First-principles data

Q: What does r2SCAN0 give for CdHg2Zn2S5 (Imm2)?
A: The calculated E_g is 2.33 eV.

Task: estimate the PBEsol result for NaFeO6I (P312).
Answer: elastic modulus C44 14.84 GPa, maximum spin magnetic moment on a single atom 1.642 μ_B, Poisson's ratio (Hill) 0.281, longitudinal wave speed c_L in a polycrystal 4.816 km/s, shear sound speed (polycrystalline) 2.656 km/s and Debye temperature from elastic wave velocities 379.7 K

Q: What does HSE06 give for Pt4Ag (R-3m)?
A: The cell volume per atom is 15.5 Å3/atom.

Task: estimate the PBEsol result for Zr6CN5 (P-3m1).
Answer: incompressibility 263 GPa

Task: estimate the r2SCAN result for Rh5Ge3 (Cmmm) (remark: without LO-TO splitting).
Answer: ω_max(Γ) 300 1/cm

Q: What does DD-r2SCANH give for GaAl2P3 (I-4m2)?
A: The calculated direct gap E_g,dir is 2.738 eV.

Q: What does r2SCAN0+SOC give for ZnSc2GeN4 (I-4) (on the lattice of ZnSc2SnN4)?
A: The calculated E_g is 4.83 eV.

Q: What does r2SCAN+SOC give for NbNi (P4/mmm)?
A: The cell volume per atom is 14.0 Å3/atom.

Task: estimate the r2SCAN result for MgCaO2 (Pmmn).
Answer: cell volume per atom 11.6 Å3/atom

Q: What does LDA give for zinc-blende CdSe (under uniaxial strain of +1.5% in the [110] direction)?
A: The cell volume per atom is 27.6 Å3/atom.
Experiment gives unstrained CdSe (P63mc) a volume of 28.05 Å³/atom (diffraction).

Task: estimate the HSE06 result for Hf2N2S (I4/mmm).
Answer: calculated direct gap E_g,dir 2.539 eV, directional harmonic mean hole mass ⟨1/m_h*⟩⁻¹ 0.711 m₀, isotropic shear modulus μ (Hill approximation) 33.88 GPa, Young's modulus (Voigt–Reuss–Hill average) 93.88 GPa, elastic modulus C11 180.3 GPa and elastic modulus C12 108.8 GPa

Q: What does HSE06 give for YMoGe (P4/nmm) (remark: without LO-TO splitting)?
A: The ω_max(Γ) is 264 1/cm.

Q: What does TASK give for YClBr2 (C2/m) ((001)-plane biaxial strain: +2.25%)?
A: The calculated direct gap E_g,dir is 5.665 eV.

Q: What does GFN1-xTB (tight binding) give for BiGa2Al3As6 (P3m1) (on the lattice of InGa2Al3As6)?
A: The lowest optical phonon frequency at Γ (imaginary shown as negative) is -35.74 1/cm.

Q: What does PBEsol give for tetragonal LaOF (P4/nmm)?
A: The cell volume per atom is 15.7 Å3/atom.
In experiments on it, the volume is 16.32 Å³/atom (diffraction).

Q: What does PBEsol give for Ga4NAs2Sb (I-4)?
A: The lowest optical phonon frequency at Γ (imaginary shown as negative) is 73.00 1/cm.

Q: What does LDA give for Hg3Sn2Se4Te (R3m) (remark: doubtful: it includes the strain energy of another functional's geometry)?
A: The formation energy per atom is -0.23 eV atom⁻¹.

Q: What does r2SCAN+D3(BJ) give for Mg2HgZnTe3Se (Pm)?
A: The CBM effective mass is 0.14 m₀.

Task: estimate the PET-OMat-S (machine-learned potential) result for Hf2ZrLiN (P4/mmm).
Answer: incompressibility 126 GPa

Task: estimate the PBEsol result for Ta2Hf5 (I4/mmm).
Answer: lowest optical phonon frequency at Γ (imaginary shown as negative) 49.68 1/cm

Task: estimate the Tersoff (force field) result for GeSi2 (I41/amd) (under uniaxial strain of -1% in the [100] direction).
Answer: E_strained − E_unstrained 0.935 meV atom⁻¹ and longitudinal stress in uniaxial tension (+) or compression (−) -1.430 GPa

Q: What does PBEsol give for TiZrGe (I4/mmm)?
A: The in-plane ρ_0 × λ (⊥ c) is 11.81 10⁻¹⁶ Ω m², the ρλ along the c-axis is 20.76 10⁻¹⁶ Ω m² and the Poisson's ratio (Hill) is 0.314.

Q: What does SCAN give for MgScIrPb (F-43m)?
A: The calculated E_g is 0.25 eV.

Q: What does LDA give for Cs2SrPb2Se4 (C2/m) ((001)-plane biaxial strain: -1%)?
A: The E_strained − E_unstrained is 1.052 meV atom⁻¹ and the average in-plane stress (tensile positive) is -0.517 GPa.